Calculated properties

We ran r2SCAN on RbNdC2O6 (C2/c) (remark: 4f levels left out) and found that its distance to the convex hull is 0.0 meV per atom and its volumetric mass density is 4.01 g cm⁻³.
We ran r2SCAN on monoclinic ReO2 (P21/c) and found that its Pugh ratio (K/G) is 1.89, its longitudinal elastic wave velocity (vl) is 5.94 km s⁻¹, its transverse sound velocity is 3.31 km s⁻¹, its average acoustic velocity is 3.69 km s⁻¹, its θD is 496 K and its theoretical minimum κL is 1.4 W m-1 K-1. As measured, ReO2 (Pbcn) has a Debye temperature of 560 K (by low-temperature heat capacity, on a single crystal).
We ran r2SCAN+rVV10 on CdAlSbS (R3m) and found that its Pugh ratio (K/G) is 2.36, its longitudinal elastic wave velocity (vl) is 4.47 km s⁻¹, its transverse sound velocity is 2.33 km s⁻¹, its average acoustic velocity is 2.60 km s⁻¹, its θD is 258 K and its theoretical minimum κL is 0.56 W m-1 K-1.
We ran r2SCAN+rVV10 on C10H9BrO2 (P-1) and found that its average QTAIM charge of C is 0.13 e, its average QTAIM charge of H is 0.14 e, its average QTAIM charge of O is -1.22 e and its average QTAIM charge of Br is -0.11 e.
We ran r2SCAN+rVV10 on C3H6ClNO (P21/c) and found that its CBM effective mass is 2.60 m_0.
When Pd13B2 (P-1) is calculated with r2SCAN, the boron electric field gradient (Vzz) is 0.21 ×10²¹ V/m², the EFG asymmetry parameter η at the B site is 0.58, the B quadrupolar coupling magnitude is 0.208 MHz and the highest nuclear quadrupole resonance frequency of boron is 0.110 MHz.
When SrNi2In (Pmma) is calculated with r2SCAN, the mean Sr Bader volume is 19.1 Å³, the mean Ni Bader volume is 15.4 Å³ and the mean In Bader volume is 29.8 Å³.
We ran r2SCAN on Zn3Au2Ca3 (Cmcm) and found that its formation energy from the elements is -0.55 eV per atom.
When RhPd2Te2 (Ibam) is calculated with HSE06, the computed VBM–CBM gap is 0.00 eV.
When ZnPd4Y2Ge3 (P-4m2) is calculated with r2SCAN, the Y-4d N(EF) per eV per Y atom is 0.72, the Pd-4d N(EF) per eV per Pd atom is 0.28, the Zn-3d N(EF) per eV per Zn atom is 0.011, the Ge-4s N(EF) per eV per Ge atom is 0.027 and the Ge-4p N(EF) per eV per Ge atom is 0.44.
We ran r2SCAN on V12Ga3Sb (Pmmm) and found that its antimony 5s occupation number per atom is 1.4, its barycentre of the filled part of the Sb 5s band referenced to the Fermi energy is -11.05 eV, its antimony 5p occupation number per atom is 3.7 and its barycentre of the filled part of the Sb 5p band referenced to the Fermi energy is -4.52 eV.
When InAuZr2 (P4/mmm) is calculated with r2SCAN, the Re εr at 633 nm wavelength is -0.76 and the ε2 at 633 nm is 13.